Simulation summary

## GeWO5 (I4mm), at 1.5 GPa
PET-MAD-S 1.6 (machine-learned potential) results
volume: 15.8 Å³/atom

## SrFeCO2 (P4/mmm)
PBEsol results
volume: 11.5 Å³/atom

## α-quartz SiO2, +2% uniaxial strain along [0001]
MACE-MPA-0 (machine-learned potential) results
volume: 13.6 Å³/atom
observed: unstrained SiO2 (P3121): volume 12.62 Å³/atom (diffraction)

## alpha-Cd3TeO6, -1% biaxial strain in the (001) plane
PET-MAD-S 1.6 (machine-learned potential) results
volume: 12.5 Å³/atom